ordered In₀.₅Ga₀.₅N (space group R-3m, no. 166), at a pressure of 8 GPa
functional: PBEsol
computed band gap: 0.70 eV
experiment: In0.5Ga0.5N (alloy, wurtzite, P63mc): band gap 1.75 eV (film, 295 K, optical absorption)

Li₄TaBiV₂O₁₂ (space group R3, no. 146), +2.4% biaxial (0001) strain at constant perpendicular cell length
functional: r²SCANh
computed band gap: 2.45 eV

HfGeSi2O8 (space group Imm2), +2% biaxial strain in the (001) plane
functional: HSE06@PBE
computed band gap: 4.46 eV

TaCoGe (space group P4/nmm, no. 129), with the lattice vectors of TaPdGe
functional: PBE
computed band gap: 0.00 eV

Cu2SnS3 (space group Cm), +2% uniaxial strain along [100]
functional: LDA
computed band gap: 0.00 eV

strontium peroxide (space group I4/mmm, no. 139)
functional: GW (G0W0@PBE)
computed band gap: 5.07 eV

ordered Ga₀.₇₅Al₀.₂₅P₀.₂₅As₀.₇₅ (space group Pm, no. 6)
functional: PBEsol
computed band gap: 0.99 eV

wurtzite cadmium sulphide (space group P6₃mc, no. 186)
functional: PBE+D3(BJ)
computed band gap: 1.16 eV
experiment: band gap 2.42 eV (wurtzite, at Γ)

TiPb₂S₆ (space group P-3m1, no. 164), under biaxial strain of +1.5% in the (0001) plane
functional: PBE0
remark: doubtful: the step to a band edge, which was taken from another method's bands, may not hold here
computed band gap: 1.26 eV

lithium zinc phosphate (space group I-4, no. 82), under uniaxial strain of +2% in the [001] direction
functional: GW (G0W0@PBE)
computed band gap: 7.01 eV

ordered Sn₀.₁Si₀.₄Ge₀.₅ (space group I-4, no. 82), under uniaxial strain of -1% in the [100] direction
functional: r2SCAN
computed band gap: 0.64 eV

ordered GaAs₀.₂₅P₀.₇₅ (space group P-43m, no. 215), under uniaxial strain of +1.2% in the [110] direction
functional: GLLB-SC
computed band gap: 1.94 eV
experiment: GaAs0.25P0.75 (alloy, F-43m): band gap 2.12 eV (300 K, indirect, single-crystal epitaxial film, optical measurement)